First-principles data

Task: estimate the vdW-DF3-opt1 result for a (101) film of Nb8Ru (about 9 Å thick ({310} on the underlying cubic axes), with Ta for the outermost Nb).
Answer: calculated band gap 0.00 eV

Q: What does HSE06 give for the trigonal LiRaFeF6(11-20) surface (P312, trigonal) (5.3 Å thin film)?
A: The calculated band gap is 5.21 eV.

In the lab, FeSn (P6/mmm) shows a band gap of 0 eV (metallic, no gap).
Task: estimate the HSE06 result for orthorhombic FeSn (Cmmm, orthorhombic).
Answer: calculated band gap 0.00 eV

Task: estimate the HSE06 result for hexagonal Hf2MnO3 (P-62c, hexagonal).
Answer: calculated band gap 0.00 eV

Task: estimate the HSE12s result for hexagonal Y6PdBi2 (P-62m, hexagonal).
Answer: calculated band gap 0.00 eV

Q: What does HSE06+D3(BJ) give for monoclinic ordered TiTe2.5Se0.5 (Pm, monoclinic)?
A: The calculated band gap is 0.00 eV.

Q: What does r2SCAN+rVV10 give for rhombohedral LaNi2Ga (R-3m, rhombohedral)?
A: The calculated band gap is 0.00 eV.

Q: What does HSE06 give for the tetragonal Co8Cu(001) surface (I4/mmm, tetragonal) (7.0 Å thin film)?
A: The calculated band gap is 0.00 eV.

Measurements on Se (P3121) find a band gap of 1.8 eV (0 K).
Task: estimate the HSE06 result for cubic Se (Pm-3m, cubic).
Answer: calculated band gap 0.00 eV

Task: estimate the HSE06 result for the tetragonal Sr2ScO3Cl(100) surface (P4/nmm, tetragonal) (4.1 Å thin film).
Answer: calculated band gap 4.50 eV

Q: What does HSE06 give for the (010) surface of In2AlBSb4 (Cm) (10.7 Å film)?
A: The calculated band gap is 0.81 eV.

Q: What does HSE12+SOC give for the (11-20) surface of InAl3P2As2 (R3m) (10.0 Å film)?
A: The calculated band gap is 1.79 eV.